Calculated properties

compound & space group & system & theory & remark & calculated electronic band gap [eV] & measured \\
\hline
Ge2N2O & Cmc2_1 & biaxially strained by -3% in the (010) plane, cell otherwise fixed & GGA-PBE & - & 2.8 & - \\
wurtzite SiGe & P63mc & -2.4% biaxial strain in the (0001) plane, other dimensions held & GW (G₀W₀@PBE) & - & 0.8 & Si0.5Ge0.5 (alloy, amorphous): optical gap 1.43 eV (film, hydrogenated a-Si,Ge:H, about 50 at.% Ge, magnetron sputtered, Tauc plot) \\
Y2In3Al2N7 & R3m & - & GGA-PBEsol & - & 1.4 & - \\
SnO2 (tin dioxide) & Fm-3m & with the lattice vectors of VO2 & PW91 & - & 3.2 & SnO2 (P42/mnm): band gap 3.6 eV (n-type) \\
GeSi3 & P-6m2 & +1.5% biaxial strain in the (11-20) plane & GGA-PBEsol & doubtful: the gap is so narrow that the bands may be crossed or inverted & 0.1 & - \\
ZnSn3O4 & - & freestanding sheet, biaxial strain ε∥ = +4.5% & GGA-PBEsol & - & 2.3 & - \\
MgBaTe2O7 & Ama2 & uniaxially strained by +1.5% along [100] & HSE06@PBE & - & 3.7 & - \\
ZrSiC2 & R3m & +1.6% strain along [0001], no Poisson relaxation & HSE06@PBE & - & 1.7 & - \\
Nb2O5 & I4/mmm & - & LAK & - & 1.6 & Nb2O5 (phase not stated): band gap 3.4 eV (approximate) \\
Si2GeO6 & C222 & biaxially strained by -2.4% in the (001) plane, cell otherwise fixed & PBE0@PBE & - & 7.5 & - \\
ordered Sn0.75Si1.25GeC & P3m1 & 7.5 GPa & GGA-PBEsol & - & 0.0 & - \\
wurtzite cadmium sulfide & P6_3mc & [0001], [1-100] shear strain component = +4.5% & HSE06@PBE & - & 2.1 & unstrained CdS (greenockite, P63mc): band gap 2.4 eV \\
HfNF & F-43m & uniaxially strained by -2.4% along [111] & GW (G₀W₀@LDA) & doubtful: the step to a band edge, which was taken from another method's bands, may not hold here & 5.5 & - \\
ZnMg5S6 & C2/m & - & HSE06@PBE & - & 2.9 & - \\
Janus SnSSe & - & - & PBE+D3(BJ) & - & 0.8 & SnSSe (alloy, P-3m1): band gap 1.59 eV (nanostructure, diffuse reflectance) \\
trigonal GST & - & -1% biaxial strain parallel to (0001) & HSE & - & 0.5 & unstrained Ge2Sb2Te5 (hexagonal, P-3m1): optical gap 0.5 eV \\